Computed values

## Hf4NbN5 [I4/m, No. 87], neutral N vacancy (next to 5 Hf and 1 Nb), 30-atom host supercell
r2SCAN+SOC results
density of states within about 0.4 eV of the Fermi energy: 0.295 states/eV per atom

## Ti2NbRuAl4 [Pmmm, No. 47], neutral interstitial H atom, 32-atom supercell, referenced to the pure elements
DFT-PBEsol results
formation energy E_f: -0.01 eV

## MgZn7SSe7 [Cm, No. 8]
rMS-RPBEl results
calculated widest band gap in the vicinity of the Fermi level: 1.883 eV
calculated highest occupied to lowest unoccupied eigenvalue gap: 1.883 eV

## FeWO4Cl [P4/nmm], sheet, 2 layers
r2SCAN+rVV10 results
remark: not the ground state
net magnetization: 0.71 Bohr magnetons per atom

## TiPt3SSe7 [Cm, No. 8], neutral Se vacancy (site 3 of 7), 24-atom host supercell
r2SCAN+D3(BJ) results
average nearest-neighbor outward relaxation at the defect site: 0.034 Å
largest host-atom relaxation distance: 0.077 Å

## In2Al3P2As3 [Cm], neutral Al vacancy (next to 2 As and 2 P), 30-atom cell, from the pure elements
DFT (r2SCAN) results
remark: doubtful
formation energy E_f: 4.87 eV

## Zr2Mo3Ge4 [P2_1/c, No. 14], (010) face, 10.2 Å thin film
hybrid DFT (HSE06) results
calculated band gap: 0.00 eV

## Ag3In [Pmmn]
DFT (r2SCAN) results
mean atomic volume: 18.4 A^3/atom
measured: Ag3In (Pm-3m): volume 17.79 Å³/atom (diffraction)

## Sc5GaN6 [P4/mmm], Si substituting for N (site 3 of 4), 16.7% Si
DFT (LDA) results
calculated highest occupied to lowest unoccupied eigenvalue gap: 0.000 eV

## HfTi3C2N2 [R-3m, No. 166], O atom occupying a N lattice site, 1/8 substitution
DFT (r2SCAN) results
lattice parameter along the a axis: 3.095 Å
unit cell dimension c: 30.18 Å
average distance from the dopant site to its 6 nearest neighbors: 2.231 Å
relative change in volume per atom: 0.247 %

## copper disulfide [R-3m, No. 166], neutral Cu-on-S antisite defect, 24-atom host supercell
DFT (r2SCAN) results
largest host-atom relaxation distance: 0.159 Å

## CuSn2S4 [I4_1/amd, No. 141], Ag atom occupying a Cu lattice site, 1/4 substitution
DFT (r2SCAN) results
density of states within about 0.4 eV of the Fermi energy: 0.382 states/eV per atom

## ordered Zr0.25Ti0.75Se2, Al atom occupying a Ti lattice site in a sheet, 1/9 substitution
DFT-PBEsol results
calculated highest occupied to lowest unoccupied eigenvalue gap: 0.000 eV

## L21 TiFe2Al, (110) face, 6.1 Å thin film
MACE-MPA-0 (machine-learned potential) results
surface energy σ: 2.34 J/m^2

## Mg2Pd3Sb [P-3m1], (11-20) surface, 9.1 Å film
r2SCAN+D3(BJ) results
density of states within about 0.2 eV of the Fermi energy: 0.332 states/eV per atom

## Ba6Se3S2 [C2]
PET-OMAD-S (machine-learned potential) results
isotropic aggregate VS: 2.107 km/s
Debye temperature from elastic constants: 210.3 K